{"formula": "Ga₅Gd₃O₁₂ garnet", "xc": "AM05", "Gd spin moment [μB]": 6.82}
{"formula": "K3SmGa3B12S12I", "sg": "P6322", "xc": "r2SCAN0", "cell parameter a [angstrom]": 12.882, "c [angstrom]": 9.307, "expt.": "a = 12.921, c = 9.318 Å (293 K, diffraction)"}
{"formula": "matlockite-type PbBrF", "xc": "vdW-DF3-opt2, Reuss's bound, as under hydrostatic pressure", "B_0 [GPa]": 46}
{"formula": "beta-Nb₃Br₈", "xc": "optB86b-vdW", "calculated bandgap energy [eV]": 0.06, "expt.": "optical gap 0.37 eV (layer-dimerized low-temperature phase, single crystal, FTIR transmission spectroscopy)"}
{"formula": "rhombohedral Sn₂Na₃ClF₆", "sg": "R-3c", "case": "based on the r2SCAN crystal structure", "xc": "mTASK", "calculated direct gap E_g^dir [eV]": 5.28}
{"formula": "CaTe2O5", "sg": "P21/c", "xc": "r2SCANh", "volume [Å³/atom]": 17.0, "expt.": "volume 16.87 Å³/atom (293 K, diffraction)"}
{"formula": "tetragonal Ga₃Rh", "sg": "P4₂/mnm", "xc": "r2SCAN meta-GGA", "formation energy per atom [eV per atom]": -0.43, "expt.": "formation enthalpy -179.6 kJ/mol (powder, high-temperature direct synthesis calorimetry)"}
{"formula": "cubic perovskite NiKF₃", "xc": "r2SCAN+rVV10", "cohesive energy [eV per atom]": 4.38}
{"formula": "calcite CaCO₃", "xc": "DFT (PBEsol)", "volume [Å³/atom]": 12.2, "expt.": "volume 12.27 Å³/atom (diffraction)"}
{"formula": "monoclinic Pb₅S₂I₆", "sg": "C2/m", "case": "structure relaxed with r2SCAN+rVV10", "xc": "r2SCANh", "calculated direct gap E_g^dir [eV]": 2.60, "expt.": "optical gap 2.0 eV (single crystal, 298 K, approximate value, reflectance)"}
{"formula": "chalcopyrite GaCuTe₂", "xc": "vdW-DF2", "polycrystalline shear modulus G [GPa]": 19.1, "aggregate Young's modulus [GPa]": 48.7, "ν (polycrystalline)": 0.272, "C11 [GPa]": 52.1, "C12 [GPa]": 27.6, "C13 [GPa]": 27.4, "expt.": "Young's modulus 60.4 GPa (chalcopyrite, ultrasound)"}
{"formula": "orthorhombic RhCeAs", "sg": "Pnma", "xc": "DFT-LDA", "Ce spin moment [μB]": 0.00}
{"formula": "L12 Pt₃Lu", "xc": "optB88-vdW", "formation energy per atom [eV per atom]": -1.08}
{"formula": "cubic In₃Gd", "sg": "Pm-3m", "xc": "rVV10", "Gd spin moment [μB]": 7.01}
{"formula": "full-Heusler SnTiCo₂", "xc": "BEEF-vdW", "cell parameter a [angstrom]": 6.111, "expt.": "a = 6.072 Å (295 K, X-ray powder diffraction)"}
{"formula": "rhombohedral LuNaS₂", "sg": "R-3m", "case": "based on the r2SCAN crystal structure", "xc": "HSE06 hybrid DFT", "calculated direct gap E_g^dir [eV]": 4.34}
{"formula": "CdSiP2", "sg": "I-42d", "xc": "B3LYP", "remark": "the highest of several in any direction", "LO phonon frequency at Γ [cm^-1]": 490}
{"formula": "orthorhombic Th₂Cu₃K₃S₇", "sg": "Cmcm", "case": "based on the r2SCAN crystal structure", "xc": "LC-ωPBE", "calculated bandgap energy [eV]": 7.03, "expt.": "optical gap 2.49 eV (at an unstated temperature, by optical spectroscopy)"}
{"formula": "CuV2S4", "sg": "Fd-3m", "xc": "rev-vdW-DF2", "formation energy per atom [eV per atom]": -0.85}
{"formula": "chalcopyrite AgGaS2", "sg": "I-42d", "xc": "r2SCAN+rVV10", "remark": "the highest polar mode's", "ν_TO(Γ) [cm^-1]": 367}
{"formula": "tetragonal PtS", "sg": "P4₂/mmc", "xc": "rVV10", "cell parameter a [angstrom]": 3.541, "c [angstrom]": 6.217, "expt.": "a = 3.469, c = 6.109 Å (tetragonal, B17)"}
{"formula": "orthorhombic RbPSe₆", "sg": "Pca2₁", "case": "structure relaxed with r2SCAN+rVV10", "xc": "PBE0", "calculated direct gap E_g^dir [eV]": 3.35}
{"formula": "A15 AuZr₃", "xc": "r2SCAN-L", "formation energy per atom [eV per atom]": -0.31}
{"formula": "perovskite ZnKF₃", "sg": "Pm-3m", "xc": "optB88-vdW", "cell parameter a [angstrom]": 4.082, "expt.": "a = 4.06 Å (perovskite, cubic perovskite cell)"}